First-principles data

[GW (G0W0@PBEsol)] Ga3AlN4 (space group P-43m), +1% uniaxial strain along [111]: calculated band gap = 3.28 eV; vs measured: Al0.25Ga0.75N (alloy, amorphous): optical gap = 4.1 eV (film, from transmission cutoff near 300 nm, UV-visible transmission)
[HSE06@PBE] As2BIn2Sb (space group Imm2, no. 44), -2.25% biaxial strain in (001), no Poisson relaxation (remark: doubtful: the k-points may have missed a band edge, or a crossing of bands): calculated band gap = 0.89 eV
[PET-OMat-S (machine-learned potential)] AlB4Ti (space group Pmmm, no. 47): bulk modulus = 218 GPa
[PET-OMAD-S (machine-learned potential)] B1 GaN: elastic Debye temperature = 715.3 K; vs measured: GaN (P63mc): Debye temperature = 653 K (single crystal, from elastic constants, average of measured single-crystal elastic constants)
[PBE] Br3CsCu2 (space group Cmcm, no. 63), biaxially strained by -3.6% in the (001) plane: volume = 31.2 Å³/atom; vs measured: unstrained Br3CsCu2 (Cmcm): volume = 29.52 Å³/atom (diffraction)
[PBEsol] Fe6GaSi (space group P4/mmm, no. 123), P = 10 GPa: density of states within about 0.2 eV of the Fermi level = 0.692 states/eV per atom, spin polarisation near the Fermi level = -30.95 %, largest spin moment on one atom = 2.223 μB
[r²SCAN] Pt2Te6V, nanosheet (remark: doubtful: it includes the strain energy of another functional's geometry): formation energy = -0.38 eV/atom
[PBE+D3(BJ)] H2LiN (space group P4_2/ncm, no. 138): formation energy = -0.56 eV/atom; vs measured: H2LiN (I-4): formation enthalpy = -186.3 kJ/mol (powder)
[PBEsol] GeHfO4 (space group F-43m, no. 216) (remark: doubtful): hole mass (harmonic mean over directions) = 2.587 m_e
[LDA] AlIn3N4 (space group P3m1, no. 156) (remark: doubtful: the gap is so narrow that the bands may be inverted): hole mass (harmonic mean over directions) = 0.121 m_e
[GFN1-xTB (tight binding)] In4PAs3 (space group R3m): lowest optical phonon at the zone centre (negative if imaginary) = 10.03 cm⁻¹
[optB88-vdW] beta-NNb2: calculated band gap = 0.00 eV; vs measured: NNb2 (hexagonal, P63/mmc): band gap = 0 eV (a metal, no gap)
[r²SCAN] NaCl-type AsLa: volume = 29.8 Å³/atom; vs measured: volume = 28.72 Å³/atom (diffraction)
[PBE+D3(BJ)] PbFCl-type BrFSr (remark: doubtful): hole mass (harmonic mean over directions) = 1.230 m_e
[PBE] MoN2W (space group Pmm2, no. 25), biaxially strained by +2% in the (001) plane: density of states within about 0.2 eV of the Fermi level = 0.547 states/eV per atom, mean Fermi velocity = 5.157 10⁵ m/s, energy relative to the unstrained cell = 18.78 meV/atom, mean in-plane stress, positive in tension = 14.13 GPa
[MS2] NbO4Ta (space group P-42_1m, no. 113): calculated band gap = 0.00 eV
[PBE] O6RuSnSr2 (space group I4/m, no. 87), +1.5% uniaxial deformation along [110] (remark: not the ground state): density of states within about 0.2 eV of the Fermi level = 0.371 states/eV per atom, spin polarisation near the Fermi level = -99.50 %, largest spin moment on one atom = 1.417 μB, energy relative to the unstrained cell = 1.292 meV/atom, uniaxial stress, positive in tension = 2.737 GPa
[PBE] cubic ZrO2 (space group Fm-3m): lowest optical phonon at the zone centre (negative if imaginary) = 219.2 cm⁻¹
[GW (G0W0@PBE)] wurtzite AsGa (space group P6_3mc, no. 186), biaxially strained by -0.75% in the (0001) plane: calculated band gap = 1.23 eV; vs measured: unstrained AsGa (F-43m): band gap = 1.42 eV (300 K, bulk)
[PBEsol] CsF6Nb (space group R-3, no. 148), -0.5% uniaxial deformation along [0001]: lowest optical phonon at the zone centre (negative if imaginary) = 35.14 cm⁻¹, mean electronic relative permittivity = 2.232, long-wavelength refractive index (mean over directions) = 1.494, birefringence (extraordinary less ordinary index) = 0.024
[PBEsol] AuITe2 (space group Pmma, no. 51), biaxially strained by +1.5% in the (010) plane (remark: doubtful): density of states within about 0.2 eV of the Fermi level = 0.108 states/eV per atom
[r²SCAN] Co2Si2Zr (space group I4/mmm, no. 139): density of states at the Fermi level = 0.408 states/eV per atom
[PBEsol] AsNi2Sb (space group P-6m2, no. 187), P = 4 GPa: lattice constant a = 3.729 Å, lattice constant c = 4.981 Å, density = 8.697 g/cm³, mean distance to the nearest neighbour = 2.434 Å, shortest distance from Ni to its first shell of neighbours = 2.381 Å, longest distance from Ni to its first shell of neighbours = 2.600 Å
[PBEsol] AsS3Sb3 (space group R3m, no. 160), using the Tl3AsS3 cell parameters: hole mass (harmonic mean over directions) = 0.523 m_e
[PBEsol] MgHg2S3 (space group P3m1) (remark: doubtful: the gap is so narrow that the bands may be inverted): mean electron effective mass = 0.04 m_e
[HSE06@PBE] hexagonal CdTe, biaxially strained by -2% in the (0001) plane: calculated smallest direct gap = 1.279 eV; vs measured: CdTe (P63mc): band gap = 1.47 eV (film, UV-Vis absorption)
[PBEsol] AlO4Ru2 (space group Fd-3m, no. 227), using the Fe2AlO4 cell parameters: net magnetic moment = 0.14 μB/atom
[Tersoff (force field)] GeSi3 (space group P3m1, no. 156), biaxially strained by -1.2% in the (0001) plane: energy relative to the unstrained cell = 3.925 meV/atom, mean in-plane stress, positive in tension = -2.576 GPa
[PBE+D3(BJ)] In4TeSe2S (space group P3m1): elastic constant C33 = 33.63 GPa, elastic constant C44 = 10.64 GPa
[PBEsol] Pb2STe (space group R-3m), +0.5% biaxial strain in the (11-20) plane: lattice constant a = 4.372 Å, lattice constant c = 21.42 Å, density = 8.101 g/cm³, mean distance to the nearest neighbour = 3.032 Å, shortest distance from Te to its first shell of neighbours = 3.195 Å, longest distance from Te to its first shell of neighbours = 3.204 Å
[PBEsol0] O2Ti (space group P3_221, no. 154), +1.5% biaxial strain in (0001), no Poisson relaxation: calculated band gap = 5.64 eV; vs measured: unstrained O2Ti (anatase, I41/amd): band gap = 3.2 eV
[CHGNet 0.3.0+D3(BJ) (machine-learned potential)] InTe (space group P6_3/mmc, no. 194), +1.6% uniaxial deformation along [11-20]: volume = 35.0 Å³/atom; vs measured: unstrained InTe (Fm-3m): volume = 29.22 Å³/atom (diffraction)